Formula & Space group & Case & Functional & Result & measured \\
\hline
Sn2NbZrSe8 & Pm & - & rev-vdW-DF2 & mean density of states in a window of roughly ±0.4 eV centred on E_F 0.324 states/eV per atom & - \\
N & Cmcm & at 3 GPa & TASK & calculated E_gap 7.5 eV & N2 (Pa-3): optical gap 8.5 eV (film, 6 K, VUV absorption) \\
NbPb2O4 & I4/mmm & constrained to the Ba2NbO4 lattice & LDA & calculated E_gap 0.0 eV & - \\
AlBr2I & C2/m & - & HSE06+D3 & volume 31 Å3/atom & - \\
RhZrP & Pnma & - & OFR2 & mean density of states in a window of roughly ±0.4 eV centred on E_F 0.261 states/eV per atom & - \\
Ti2AuAl & I4/mmm & on the lattice of Hf2AuAl & LDA & net magnetization 0.0 μB/atom & - \\
TiSr2Ba2GeS8 & Pm & - & GGA-PBEsol & calculated lowest direct band-gap energy E_dir 2.023 eV & - \\
In4SSe5 & C2/m & - & r²SCAN+D4 & mean density of states in a window of roughly ±0.2 eV centred on E_F 0.068 states/eV per atom & - \\
Al3Au8CoTi4 & P4/mmm & at 8 GPa & PBEsol+SOC & net magnetization 0.3 μB/atom & - \\
In2Sr3Ge4 & C2/m & - & r²SCAN & enthalpy of formation -0.6 eV atom⁻¹ & - \\
BiScIn & P4/nmm & - & GGA-PBEsol & volume 26 Å3/atom & - \\
TaVCS2 & P3m1 & - & rev-vdW-DF2 & mean density of states in a window of roughly ±0.2 eV centred on E_F 0.290 states/eV per atom & - \\
YCuAl4Ge2 & R-3m & - & r²SCAN & enthalpy of formation -0.4 eV atom⁻¹ & - \\
Sn4Mn3PdY2 & P-4m2 & constrained to the Y2PdMn3Ga4 lattice & HSE06 & calculated E_gap 0.0 eV & - \\
LiVO3 & R-3 & - & r²SCAN & calculated E_gap 2.9 eV & LiVO3 (C2/c): band gap 3.1 eV (powder, 295 K, diffuse reflectance) \\
SnNiAuAg & P3m1 & at 2.5 GPa & r²SCAN & volume 17 Å3/atom & - \\